Computed values

Ga4Al2PSb5 (space group R3)
functional: HSE06
atomic volume: 27.4 Å³/atom

GeLiPdSc (space group F-43m, No. 216)
functional: GGA-PBEsol
atomic volume: 15.0 Å³/atom

InGa4N2As3 (space group R3m), (11-20) surface, 7.4 Å film
functional: r²SCAN
ionisation energy: 5.07 eV

Ag2Mg2Sn2Sr (space group R-3m, No. 166)
functional: GGA-PBEsol
bulk modulus K: 49 GPa

Co2Fe3Ni7 (space group C2, No. 5)
functional: r²SCAN
density of electronic states g(E) within roughly 0.4 eV on either side of the Fermi level: 0.559 states/eV per atom
near-E_F spin polarization: -50.38 %
maximum atom-resolved spin moment: 3.074 μ_B

Pt2RuTa (space group P4/mmm, No. 123), Mo incorporated on the Ta sublattice, 1 in 8
functional: rVV10
density of electronic states g(E) within roughly 0.4 eV on either side of the Fermi level: 0.594 states/eV per atom

Cl2FrK (space group R-3m, No. 166)
functional: GGA-PBEsol
softest optical mode frequency at q = 0 (negative if unstable): 60.82 cm⁻¹
average ε_∞: 2.554
directionally averaged long-wavelength refractive index: 1.598
birefringence (n_e − n_o): 0.006

Co5IrPtRhRu2 (space group Cm, No. 8)
functional: TM
net magnetic moment μ: 0.83 μ_B/atom

Cu2GeSe3 (space group Cmc2_1, No. 36)
functional: HSEsol
calculated minimum direct band gap: 0.843 eV
hole eff. mass (directional harmonic avg.): 0.795 m₀
experiment: Cu2GeSe3 (Imm2): band gap = 0.78 eV, hole mass = 0.4 m_e

Nb2S10Sn3 (space group C2/m, No. 12), 2D sheet, 1 layer
functional: HISS
E_vac − E_CBM: 5.57 eV

Cu2In2Sb (space group C2/m)
functional: LDA
density of electronic states g(E) within roughly 0.2 eV on either side of the Fermi level: 0.351 states/eV per atom

(100) Li3O4U surface (space group I4/mmm, No. 139), 8.9 Å film
functional: GGA-PBEsol
net magnetic moment μ: 0.12 μ_B/atom

CaO3Rh (space group Cmcm, No. 63)
functional: HSE06
calculated band-gap energy: 0.00 eV

NiSnY (space group P31m, No. 157), neutral Sn-on-Ni antisite defect (next to 6 Sn and 3 Y), 27-atom cell, from the pure elements
functional: HSE06
remark: doubtful: it includes the strain energy of another functional's geometry
energy of formation: 2.40 eV

ordered CdS0.2Te0.3Se0.5 (space group Pm, No. 6)
functional: GGA-PBEsol
alloy formation enthalpy from the Cm parent compounds Cd5STe4 and Cd5SSe4: 7.880 meV atom⁻¹

Mg2Zn4S3Se3 (space group Pm), neutral Zn interstitial, 24-atom cell, from the pure elements
functional: r²SCAN
energy of formation: 3.03 eV

NiPd3Se6 (space group R3, No. 146), Br incorporated on the Se sublattice (site 1 of 2), 1 in 24
functional: r2SCAN+rVV10
remark: doubtful
density of electronic states g(E) within roughly 0.4 eV on either side of the Fermi level: 0.480 states/eV per atom

AsGa3In4P6 (space group Imm2, No. 44), neutral missing In atom (site 2 of 4), 28-atom cell, from the pure elements
functional: MACE-MPA-0 (machine-learned potential)
energy of formation: 3.32 eV

F6MgV (space group R-3, No. 148)
functional: optB88-vdW
density of electronic states g(E) within roughly 0.4 eV on either side of the Fermi level: 0.504 states/eV per atom
near-E_F spin polarization: 99.86 %
maximum atom-resolved spin moment: 0.937 μ_B

LaPtNi2 (space group C2/m), neutral La vacancy (16-fold site), 36-atom cell
functional: r²SCAN
average outward displacement of the defect's nearest neighbors: -0.058 Å
maximum host-atom displacement: 0.558 Å

(11-20) ordered PdIn0.5Ga0.5 surface (space group P6_3/mmc, No. 194), 8.3 Å film
functional: rev-vdW-DF2
remark: doubtful: it includes the strain energy of another functional's geometry
surface energy γ: 1.31 J/m2

(110) PdPt4Zn5 surface (space group P4/mmm, No. 123), 6.0 Å film
functional: GGA-PBEsol
remark: doubtful
density of electronic states g(E) within roughly 0.2 eV on either side of the Fermi level: 0.290 states/eV per atom

TlSe-type In0.5Ga0.5Te (space group I4/mcm, No. 140), Ni incorporated on the In sublattice, 1 in 8
functional: HSEsol
calculated largest gap near E_F: 0.272 eV
calculated gap between the highest occupied and lowest unoccupied levels: 0.272 eV
total spin moment per cell: 1 μ_B
maximum atom-resolved spin moment: 1.023 μ_B

As3Pd2Sr3 (space group Cmcm, No. 63)
functional: r²SCAN
atomic volume: 24.7 Å³/atom